DFT results

We ran vdW-DF-cx on the (110) face of Mn2CoSb (manganese cobalt antimonide) (F-43m, no. 216) (thickness t = 4.2 Å) and found that its net magnetic moment μ is 2.11 μ_B/atom.
We ran r²SCAN+SOC on the (11-20) surface of SrAuAs (P-6m2) (6.7 Å film) and found that its electron work function is 3.90 eV.
When a neutral Zn vacancy defect (VZn) in ordered Hf0.5Ti0.5Zn (Fm-3m, no. 225) (32-atom supercell) is calculated with HSE06, the density of states within about 0.4 eV of the Fermi energy is 0.478 states/eV per atom.
We ran BEEF-vdW on wolframite-type NiMoO4 (P2/c) (remark: not the ground state) and found that its largest single-site spin moment (m_max) is 1.489 μ_B. When NiMoO4 (C2/m) is measured, the ordered moment is 1.62 μB (for Ni, 1.5 K, neutron powder diffraction).
We ran optPBE-vdW on a N substitutional on C (NC) in orthorhombic dimolybdenum carbide (1 in every 8 substituted) and found that its density of states within about 0.4 eV of the Fermi energy is 0.627 states/eV per atom.
We ran r²SCAN on RaIrPtSe6 (radium iridium platinum selenide) (P312, no. 149) and found that its mean atomic volume is 29.8 Å3/atom.
When the Sr-La compound SrLa2 (P-3m1, no. 164) is calculated with r²SCAN+D4, the calculated E_gap is 0.00 eV.
When W2S5O (I4/mmm) is calculated with SOGGA, the modulus of rigidity (Hill average) is 44.70 GPa, the Young's modulus (Voigt–Reuss–Hill average) is 119.2 GPa, the maximum zone-centre vibrational frequency of the computational cell is 656.3 cm⁻¹, the Poisson's ratio (Voigt–Reuss–Hill average) is 0.334, the longitudinal wave velocity of the polycrystalline aggregate is 5.978 km/s and the vt (polycrystal) is 2.984 km/s.
We ran HSE06 on ordered LiBr0.5I0.5 (I-42d, no. 122) and found that its calculated E_gap is 5.45 eV.
We ran optB86b-vdW on a Sb substitutional on Sn (SbSn) in ordered Pb4SnS2.5Se2.5 (P-1, no. 2) (1 in every 4 substituted) and found that its calculated energy separation between the highest filled and lowest empty states is 0.000 eV.
When the (100) face of Fe7Si (iron silicide) (I4/mmm, no. 139) (thickness t = 7.9 Å) is calculated with r²SCAN, the net magnetic moment μ is 2.19 μ_B/atom.
When SrPbCu4O6 (C2/m) is calculated with MACE-MPA-0 (machine-learned potential), the B0 is 82 GPa.
We ran r²SCAN on the (001) face of CeScSi (cerium scandium silicide) (I4/mmm, no. 139) (thickness t = 7.8 Å) and found that its net magnetic moment μ is 0.68 μ_B/atom.
We ran r²SCAN on CuAgIn4As2Te4 (C222) and found that its volumetric mass density is 5.789 g/cc, its average nearest-neighbor distance ⟨dNN⟩ is 2.637 Å, its lattice constant a is 6.266 Å, its b is 18.86 Å, its lattice parameter c is 6.267 Å and its average distance between Cu and its 4 nearest neighbours is 2.579 Å.
We ran HISS on a (0001) film of MnPt2Ni9 (about 12 Å thick ({111} on the underlying cubic axes), with Fe for the outermost Ni) (remark: doubtful) and found that its electron work function is 4.94 eV.
We ran rev-vdW-DF2 on CuAgN2C2O2 (P-1, no. 2) (remark: doubtful) and found that its mean atomic volume is 14.6 Å3/atom.
We ran PET-OMat-S (machine-learned potential) on BaP3 (barium phosphide) (C2/m, no. 12) and found that its modulus of rigidity (Hill average) is 20.33 GPa, its Young's modulus (Voigt–Reuss–Hill average) is 51.55 GPa, its Poisson's ratio (Voigt–Reuss–Hill average) is 0.268, its longitudinal wave velocity of the polycrystalline aggregate is 4.129 km/s, its vt (polycrystal) is 2.325 km/s and its Debye temperature from elastic constants is 261.9 K.
We ran r²SCAN on neutral antisite Ru on the Te sublattice (RuTe) (3-fold site) in Ru3Te8 (ruthenium telluride) (R-3, no. 148) (Ru-rich environment, 33 atoms per supercell) and found that its energy of formation is 2.79 eV.
We ran PBEsol on a Re substitutional on In (ReIn) in indium bismuthide (InBi) (P4/nmm, no. 129) (25% Re substitution) and found that its mean distance between the dopant and its 12 nearest neighbours is 3.360 Å and its volume change per atom is -8.814 %.
When a Sc substitutional on Mg (ScMg) in NaMgSb (sodium magnesium antimonide) (P4/nmm, no. 129) (1 in every 8 substituted) is calculated with HSE06 (remark: doubtful: a hybrid seldom loses a moment, so this one has probably kept a false state from its start), the calculated widest gap in the density of states around EF is 1.486 eV, the calculated energy separation between the highest filled and lowest empty states is 0.000 eV, the net μ_spin per cell is 0.003 μ_B and the largest single-site spin moment (m_max) is 0.001 μ_B.
We ran HSE12s on an Au substitutional on Ru (AuRu) (site 2 of 3) in La2Ru5Si4 (lanthanum ruthenium silicide) (Fmmm, no. 69) (20% Au substitution) and found that its density of states within about 0.4 eV of the Fermi energy is 0.361 states/eV per atom.
We ran SCAN+rVV10 on Co6HfZr2Si6 (cobalt hafnium zirconium silicide) (I4/mmm, no. 139) (remark: doubtful: it includes the strain energy of another functional's geometry) and found that its E_f is -0.79 eV atom⁻¹.
When the (100) face of ordered Ge0.25Si0.75 (Pmmn, no. 59) (H-passivated thin film, t = 9.7 Å) is calculated with HSE06, the calculated E_gap is 1.66 eV.
We ran r²SCAN on Na2YAgI6 (sodium yttrium silver iodide) (R3, no. 146) and found that its lattice constant a is 7.862 Å and its lattice parameter c is 21.99 Å.
When neutral H in an interstitial position (H_i) in CoPbO6At (P312, no. 149) (27-atom simulation cell, with respect to the elemental phases) is calculated with LDA (remark: doubtful: it includes the strain energy of another functional's geometry), the energy of formation is 2.09 eV.
We ran HSE06 on the (11-20) face of Hf2ZnC (hafnium zinc carbide) (R-3m, no. 166) (thickness t = 6.5 Å) and found that its electron work function is 3.33 eV.
We ran DD-RSH-CAM on a Tl substitutional on Cd (TlCd) (site 2 of 4) in ordered CdS0.75Te0.25 (Pm, no. 6) (1 in every 16 substituted) and found that its calculated energy separation between the highest filled and lowest empty states is 0.643 eV, its net μ_spin per cell is 1 μ_B and its largest single-site spin moment (m_max) is 0.216 μ_B.
We ran r²SCAN on the (100) face of antiperovskite Cr3NAs (thickness t = 5.3 Å) (remark: doubtful: the cells may be in different spin or electronic states, so their differences needn't come from the stated change) and found that its surface energy per unit area is 0.52 J m-2.
When a Re substitutional on Hf (ReHf) in cotunnite hafnium oxide (1 in every 8 substituted) is calculated with PET-OMat-S (machine-learned potential), the substitution energy is 8.56 eV.
We ran SevenNet-0 (machine-learned potential) on the (101) face of Ti2MoGe2 (titanium molybdenum germanide) (P4/mbm, no. 127) (thickness t = 12.3 Å) and found that its surface energy per unit area is 1.76 J m-2.
When the Ni-Cu-Al compound Ni2CuAl2 (R3m, no. 160) is calculated with PBEsol, the E_f is -0.25 eV atom⁻¹.
We ran LDA on Pd7Au (Fm-3m) and found that its density of states within about 0.4 eV of the Fermi energy is 1.580 states/eV per atom.